Calculated properties

SnSiO4 [P2] (+1% biaxial strain in the (001) plane) was studied in PBE, where its volume equals 15.7 Å³/atom.
lead monoselenide (PbSe) [Cmcm] was studied in LDA, where its volume equals 26.6 Å³/atom. When PbSe (Fm-3m) is measured, the volume is 28.45 Å³/atom (120 K, diffraction).
CSi7 [R3m] was studied in PBEsol, where its volume equals 17.5 Å³/atom.
the potassium yttrium cadmium nitride KYCdN2 [P-4m2] was studied in AM05, where its volume equals 22.2 Å³/atom.
Within PBE, HfZrRe2Si2 [Amm2] (-2.25% uniaxial strain along [100]) is found to have a volume of 15.9 Å³/atom.
Within PBEsol, ordered Ga0.75Al0.25As [P3m1] (uniaxially strained by +2.4% along [0001]) is found to have a volume of 23.4 Å³/atom.
Within PET-OMAD-S (machine-learned potential), ordered Sn0.2Si0.8C [Imm2] ((001) plane strained biaxially by -3%) is found to have a volume of 10.9 Å³/atom.
NiPt3Ge2Si2 [Pm] ((010) plane strained biaxially by +1.6%) was studied in SevenNet-0 (machine-learned potential), where its volume equals 15.4 Å³/atom.
Within SevenNet-0 (machine-learned potential), CaO3 [Pmm2] (remark: doubtful: it relaxed to a cell whose proportions differ from the given one's by over 8%) is found to have a volume of 10.9 Å³/atom.
Within EAM (force field), D023 zirconium trialuminide is found to have a volume of 18.5 Å³/atom. Measurements on ZrAl3 (I4/mmm) find a volume of 17.26 Å³/atom (diffraction).
Within PBEsol, the rubidium tin oxide Rb2Sn2O5 [P4/mmm] is found to have a volume of 16.2 Å³/atom.
Within SevenNet-0 (machine-learned potential), carborundum (SiC) [Pmm2] ((100) plane strained biaxially by +1.5%) (remark: doubtful: it relaxed to a cell whose proportions differ from the given one's by over 8%) is found to have a volume of 10.7 Å³/atom. When unstrained SiC (27-layer polytype, R3m) is measured, the volume is 10.34 Å³/atom (diffraction).
Hg3BeS3Se [R3m] was studied in RPBE, where its volume equals 25.5 Å³/atom.
HfZr3Si4 [Pmmn] was studied in PET-OMAD-S (machine-learned potential), where its volume equals 17.5 Å³/atom.
ordered Hf0.5Zr0.5O2 [P-4m2] ((001) plane strained biaxially by +0.5%) was studied in SevenNet-0+D3(BJ) (machine-learned potential), where its volume equals 11.3 Å³/atom.
aluminium nitride (AlN) [F-43m] ((110) plane strained biaxially by +0.8%) was studied in PBE+D3, where its volume equals 10.6 Å³/atom. In experiments on unstrained AlN (P63mc), the volume is 10.43 Å³/atom (diffraction).
the magnesium cadmium zinc sulfide MgCdZnS3 [P3m1] was studied in PBE, where its volume equals 23.0 Å³/atom.
Pb3Ti2O7 [I4/mmm] was studied in MACE-MPA-0 (machine-learned potential), where its volume equals 13.7 Å³/atom.
Ag2K2GeSe4 [Fddd] was studied in SevenNet-l3i5+D3(BJ) (machine-learned potential), where its volume equals 27.2 Å³/atom.
the hafnium niobium carbide Hf3Nb2C5 [R-3m] (at 5 GPa) was studied in PBEsol, where its volume equals 11.5 Å³/atom.
Within PBEsol, ordered Ga0.25Al0.75N [P-43m] ((001) plane strained biaxially by +1.6%) is found to have a volume of 10.8 Å³/atom.
strontium metaplumbate (SrPbO3) [P3m1] was studied in PBE, where its volume equals 15.4 Å³/atom. When SrPbO3 (Pnma) is measured, the volume is 14.54 Å³/atom (diffraction).
the rhenium nitride Re2N [P63/mmc] was studied in PET-MAD-S 1.6 (machine-learned potential), where its volume equals 11.4 Å³/atom.
Within r2SCAN, ordered Hf0.5Zr0.5SiSe4 [C222] is found to have a volume of 26.4 Å³/atom.
Within PET-OMat-S (machine-learned potential), ordered Al2Te0.5Se0.5P [Fmm2] (at 6 GPa) is found to have a volume of 19.1 Å³/atom.
Within MACE-MPA-0 (machine-learned potential), ordered Sc0.6Ga0.2Al0.2N [Cm] is found to have a volume of 10.6 Å³/atom.
Ge2C3 [R3m] was studied in r2SCAN+rVV10, where its volume equals 11.1 Å³/atom.
Within SevenNet-l3i5 (machine-learned potential), KSrWNbO6 [F-43m] is found to have a volume of 13.5 Å³/atom.
In3PAs2 [Pmm2] ((001) plane strained biaxially by +1%) was studied in PBEsol, where its volume equals 27.4 Å³/atom.
ordered Ba0.5Ca0.5Si2 [C2221] was studied in SevenNet-0 (machine-learned potential), where its volume equals 23.5 Å³/atom.
Within PET-OMat-S (machine-learned potential), the cadmium mercury telluride Cd2HgTe3 [I-4m2] is found to have a volume of 36.6 Å³/atom.
Within r2SCAN+D3(BJ), PtTe [R-3m] (-3.6% biaxial strain in the (10-10) plane) is found to have a volume of 21.9 Å³/atom. In experiments on unstrained PtTe (R-3m), the volume is 22.65 Å³/atom (diffraction).